Computed values

CoFeReO6 (P42nm, #102) by r2SCAN+U => largest atomic moment 3.94 μB, magnetisation 0.00 T, lead of parallel spins over the best other order -35 meV per magnetic atom
RbNaPdH2 (P4/nmm, #129) by DFT-r2SCAN => energy of formation -0.25 eV per atom
CaMg2Bi2 (P-3m1) by HSE06+D3 => calculated band gap 1.15 eV
Ti2Te2S (P-3m1, #164) by rev-vdW-DF2 => volume 21.7 Å³ per atom
CuNiCl3 (Cmc21, #36) by a study of an altermagnet's splitting in HSE06 (with r2SCAN+U's k-mesh correction) (remark: from a coarse k-mesh) => mean altermagnetic splitting in HSE06 0.008 eV
CsFeSe2 (I-4m2, #119) by r2SCAN+rVV10 => density 5.03 g/cm³, energy above competing phases 109 meV/atom, cohesive energy 3.64 eV/atom
LuZnAl (Imma, #74) by DFT-PBE => density 7.85 g/cm³, energy above competing phases 20 meV/atom, cohesive energy 3.31 eV/atom, states at Fermi level 0.60 per eV per atom
Li2TcO3 (C2/m, #12) by DFT-r2SCAN => density 5.12 g/cm³, energy above competing phases -74 meV/atom, cohesive energy 5.00 eV/atom
NiZr2S4 (R-3m, #166) by r2SCAN+rVV10 => density 4.28 g/cm³, energy above competing phases 81 meV/atom, cohesive energy 5.67 eV/atom, states at Fermi level 0.08 per eV per atom
KSc(SO4)2 (P-3m1, #164) by PBE0 => net moment 0.00 μB per atom
Cd3SeI4 (P1, #1) by DFT-HSE06 => calculated least direct gap 2.99 eV, density 4.73 g/cm³, energy above competing phases 34 meV/atom
EuSe2 (europium diselenide) (Fddd, #70) by DFT-PBEsol => energy to lift an f electron into the empty bands, in the Hubbard-I limit 1.2 eV
Na2Mn3S4 (Cm, #8) by r2SCAN+rVV10 => calculated band gap 1.74 eV
Hf5IrAu4 (P4/n, #85) by DFT-PBE => density 15.95 g/cm³, energy above competing phases 81 meV/atom, cohesive energy 5.70 eV/atom, states at Fermi level 0.60 per eV per atom
MnO (manganese monoxide) (I-43d, #220) by r2SCAN+U => density 4.66 g/cm³ [observed: MnO (Fm-3m): density 5.43 g/cm³ (293 K)]
LiMg2Rh (P63/mmc) by DFT-r2SCAN => calculated band gap 0.00 eV
K2CaMgBi2 (Pmc21, #26) by r2SCAN+rVV10 => net moment 0.00 μB per atom
Co6Ga5Ge3 (R3m, #160) by DFT-r2SCAN => energy of formation -0.13 eV per atom
Eu2Ni3Ir (P63/mmc) by the Hubbard-I limit (on PBEsol, with multiplets scaled to measurement) => f ion's valence in the Hubbard-I limit 3, energy to bring an electron from the filled bands into the f shell, in the Hubbard-I limit 0.2 eV
Li2CO3 (dilithium carbonate) (C2/m, #12) by DFT-HSE06 => calculated band gap 7.09 eV [observed: Li2CO3 (C2/c): optical gap 7.5 eV (roughly, between 7.1 and 7.6 eV by the onset's assumed shape, at 295 K, by reflection electron energy loss spectroscopy)]
Li2FeO3 (C2/m, #12) by r2SCAN+U => energy of formation -1.85 eV per atom
Ba2CrVO6 (Fm-3m, #225) by DFT-r2SCAN => energy of formation -2.85 eV per atom
Cs2Ag2La2BrCl9 (C2, #5) by DFT-r2SCAN => density 4.11 g/cm³, energy above competing phases 42 meV/atom, cohesive energy 3.83 eV/atom
Pt3Se2Br2 (Immm, #71) by r2SCAN+rVV10 => energy of formation -0.33 eV per atom
Cs8S3 (Pm-3m, #221) by DFT-PBE => net moment 0.00 μB per atom
MnCoP (P4/nmm) by r2SCAN+rVV10 => largest atomic moment 3.38 μB, magnetisation 0.00 T, size of the spin polarisation at Fermi level 0.0 %, lead of parallel spins over the best other order -43 meV per magnetic atom [observed: MnCoP (Pnma): saturation moment per atom 1 μB (approximate)]
V2Br5Cl (Cm, #8) by r2SCAN+U+rVV10 => energy of formation -1.12 eV per atom
PdBr2 (palladium dibromide) (R-3m, #166) by r2SCAN+rVV10 => energy of formation -0.34 eV per atom [observed: PdBr2 (P21/c): formation enthalpy -104 kJ/mol]
TlInCl2 (R-3m, #166) by DFT-r2SCAN => electronic permittivity by r2SCAN 4.75
NiZr4S8 (P3m1, #156) by DFT-r2SCAN => volume 21.1 Å³ per atom
Fr2Sr2BiAs (Pmma, #51) by DFT-HSE06 => calculated band gap 1.12 eV
CuZnPS4 (I-4, #82) by DFT-r2SCAN => calculated band gap 2.32 eV